DFT results

Experimentally, GeS (Pnma) has a volume of 20.48 Å³/atom (diffraction). When GeS in #129 is calculated with LDA, the volume is 18.5 Å³/atom.
We ran GGA-PBEsol on RhAsTe in #198 and found that its lowest optical phonon at the zone centre (negative if imaginary) is 98.80 cm⁻¹ and its birefringence (extraordinary less ordinary index) is 0.000.
We ran r2SCAN+SOC on CsRbCa2Bi2 in #99 and found that its mean electron effective mass is 0.18 m_e.
When Cu7Te in #225 is calculated with HSE (remark: doubtful: it includes the strain energy of another functional's geometry), the formation energy is 0.13 eV/atom.
We ran optB88-vdW on SrSnZnSb2 in #36 (remark: doubtful: it includes the strain energy of another functional's geometry) and found that its formation energy is -0.42 eV/atom.
We ran rev-vdW-DF2 on SnZnS2 in #160 and found that its mean electron effective mass is 0.47 m_e.
When Hf4Pd in I4/mmm is calculated with r²SCAN, the formation energy is -0.27 eV/atom.
When SrPb2Te3 in P-3m1 is calculated with GGA-PBEsol, the bulk modulus is 41 GPa.